Calculated properties

formula & symmetry & system & method & remark & result & observed \\
\hline
monoclinic SnPd2Ag3 & C2 & pressurized to 10 GPa & PET-OMAD-S (machine-learned potential) & - & V/N 15.5 Å^3/atom & - \\
orthorhombic Cd4PbSe5 & Imm2 & uniaxial strain ∥ [001]: -4.5% & HSE06 hybrid DFT & - & theoretical electronic band gap 1.94 eV & - \\
tetragonal MgTl2H4 & I4/mmm & - & DFT-LDA & - & electronic DOS in a window of about ±0.2 eV centered on the Fermi energy 0.073 states/eV per atom & - \\
La3Ru2Ga3 & C2/m & - & r2SCAN meta-GGA & - & Ga-site bond distance averaged over the first neighbor shell 3.145 Å & - \\
tetragonal Sn3La6N2 & I4/mmm & - & MACE-MPA-0 (machine-learned potential) & - & formation energy -1.01 eV atom⁻¹ & - \\
monoclinic Y5S6 & C2/m & sheared by +1.12% between the [010] and [001] axes & AM05 & - & electronic DOS in a window of about ±0.4 eV centered on the Fermi energy 0.355 states/eV per atom & - \\
rhombohedral GaCdPTe & R3m & - & optB88-vdW & - & theoretical electronic band gap 0.00 eV & - \\
trigonal PtCrF6 & P-31c & - & r2SCAN meta-GGA & - & maximum site-projected spin moment 2.575 μ_B & - \\
trigonal BeNa2GeAs2 & P3m1 & - & DFT-LDA & - & formation energy -0.32 eV atom⁻¹ & - \\
InSbTe2 & P4/mmm & - & r2SCAN meta-GGA & doubtful: the average over energy may be far from the value at the Fermi level itself, and can even change the other way & electronic DOS in a window of about ±0.4 eV centered on the Fermi energy 0.374 states/eV per atom & - \\
MgBi2O6 & P42/mnm & +2% biaxial strain in the (001) plane, other dimensions held & r2SCAN meta-GGA & - & R at 589 nm 20.10 %; index of refraction n for 589 nm light 2.499; k at 589 nm 0.518; index of refraction n for 193 nm light 1.857; k at 193 nm 0.625 & - \\
tetragonal ZrNbSi2Bi2 & P4mm & - & r2SCAN meta-GGA & - & V/N 20.6 Å^3/atom & - \\
tetragonal Rh2CrAg & P4/mmm & - & r2SCAN meta-GGA & doubtful: a missing or small moment may come from starting with too little spin, or none & second-order elastic constant C33 256.8 GPa; second-order elastic constant C44 85.05 GPa & - \\
rhombohedral Ag4Ni3Co & R3m & - & MACE-MPA-0 (machine-learned potential) & - & V/N 14.6 Å^3/atom & - \\
rhombohedral Zr5Si4 & R-3m & ε_biax = +1.5% in the (0001) plane & SG4 & doubtful & strain energy E_s 1.967 meV/atom & - \\
tetragonal ordered Ga0.8Al0.2P & I-4m2 & pressurized to 1.5 GPa & DD-r2SCANH & - & lowest photon energy hν with α ≥ 10 μm⁻¹ 3.647 eV; R at 589 nm 26.25 %; index of refraction n for 589 nm light 3.101; k at 589 nm 0.000; k at 193 nm 2.977 & - \\
trigonal Y2MgS3 & P-3m1 & - & HSE03 & without LO-TO splitting & highest-frequency Γ mode without LO–TO splitting 349 1/cm & - \\
MnCoPd2 & C2/m & - & DFT (PBEsol) & - & V/N 13.5 Å^3/atom & - \\
tetragonal CoRhSr2N & P4/mmm & - & r2SCAN meta-GGA & - & V/N 21.9 Å^3/atom & - \\
tetragonal CoHgC4N4Se4 & I-4 & ε_biax = -0.8% in the (001) plane & HSE06 hybrid DFT & - & V/N 24.5 Å^3/atom & unstrained CoHgC4N4Se4 (I-4): volume = 21.00 Å³/atom (213 K, diffraction) \\
trigonal ScGaCu2O4 & P-3m1 & using the Cu2GaAlO4 cell parameters & DFT (PBEsol) & - & average nearest-neighbor distance 1.836 Å; mean bond length between the Sc site and its 6 nearest neighbours 2.013 Å & - \\
monoclinic CH4N2S & P21/c & - & r2SCAN+D3(BJ) & - & electron effective mass m* 1.06 m₀ & - \\
monoclinic Sn2Ga5 & C2/m & - & PET-OMAD-S (machine-learned potential) & without LO-TO splitting & highest-frequency Γ mode without LO–TO splitting 146 1/cm & - \\
chalcopyrite ZnGeP2 & I-42d & +2% uniaxial strain along [110] & HSE06 hybrid DFT & - & theoretical electronic band gap 1.92 eV & unstrained ZnGeP2 (chalcopyrite, I-42d): band gap = 2.2 eV (298 K) \\
monoclinic Tl5Ir2 & C2/c & - & HSE12s & - & electronic DOS in a window of about ±0.4 eV centered on the Fermi energy 0.415 states/eV per atom & - \\
wurtzite ZnS & P63mc & - & DFT (PBEsol) & - & second-order elastic constant C33 150.5 GPa; second-order elastic constant C44 28.49 GPa; isotropic Poisson ratio (VRH) 0.312; v_L (polycrystal) 5.436 km s⁻¹; isotropic aggregate V_S 2.844 km s⁻¹; Debye temperature from elastic constants 353.5 K & C33 = 140 GPa (single crystal, ultrasonic), C44 = 28.6 GPa, Poisson's ratio = 0.31 (single crystal); ZnS (F-43m): transverse speed of sound = 2.776 km/s (295 K, Voigt-Reuss-Hill average of measured elastic constants); ZnS (phase not stated): Debye temperature = 315 K; ZnS (sphalerite, F-43m): longitudinal speed of sound = 5.31 km/s \\
tetragonal PbTaY & P4/nmm & - & HSE06 hybrid DFT & - & V/N 24.3 Å^3/atom & - \\
monoclinic Mo8Nb2Ta & C2/m & ε_biax = +2% in the (001) plane & HISS+SOC & - & theoretical electronic band gap 0.00 eV & - \\
monoclinic C7Br5N & Pc & - & rVV10 & - & G_VRH 4.60 GPa; Young's modulus E in the Hill approximation 12.40 GPa; isotropic Poisson ratio (VRH) 0.347 & - \\
tetragonal SnHgCu2Se4 & I-4 & - & PET-MAD-S 1.6 (machine-learned potential) & - & formation energy -0.33 eV atom⁻¹ & - \\
tetragonal Ni2MnTa & P4/mmm & - & HSE06 hybrid DFT & - & electronic DOS in a window of about ±0.2 eV centered on the Fermi energy 0.213 states/eV per atom; DOS spin polarization near E_F -85.80 %; maximum site-projected spin moment 3.057 μ_B & - \\
cubic SnPd3 & Fm-3m & using the Li3Sn cell parameters & r2SCAN meta-GGA & - & electronic DOS in a window of about ±0.2 eV centered on the Fermi energy 0.439 states/eV per atom; average v_F 8.159 10⁵ m/s; second-order elastic constant C11 96.62 GPa; second-order elastic constant C12 111.4 GPa; second-order elastic constant C44 48.47 GPa & - \\